Simulation summary

[PBE0] hafnon (HfSiO4): electronic permittivity = 3.52, lowest optical vibration at Γ = 150 cm⁻¹, highest vibration at Γ, with the longitudinal shift = 1119 cm⁻¹ [lab value: HfSiO4 (phase not stated): electronic permittivity 3.8]
[Slack's formula on r²SCAN's elastic constants] BaBS3 [P21/c, no. 14]: lattice thermal conductivity at 300 K by Slack's formula = 0.2 W/(m K)
[DFT-r2SCAN] HgPr2O2 [I4/mmm, no. 139]: shear modulus = 26 GPa, Young's modulus = 70 GPa
[DFT-HSE06] Sn7TiO16 [Immm, no. 71]: computed band gap = 3.5 eV
[DFT-r2SCAN] ScO2 [C2/m, no. 12]: electronic permittivity by r2SCAN = 4.48
[DFT-r2SCAN] Al4Co3 [R-3m, no. 166], (01-12) surface plane: surface energy = 2.1 J/m²
[DFT-r2SCAN] Ag2S [P212121, no. 19], wavelength: 633, thickness: 10: share of sunlight that a flat surface absorbs = 67 %, transmittance of daylight through a film 10 nm thick = 44 %, width of the hyperbolic range of photon energy = 0.00 eV, contrast of the reflectance between polarisations at 633 nm = 3 points
[r²SCAN, at 300 K with vibrations] sodalite-type Al6Ca4O13: volume at 300 K with vibrations by r2SCAN = 14.88 Å³ per atom [lab value: volume 15.12 Å³/atom (diffraction)]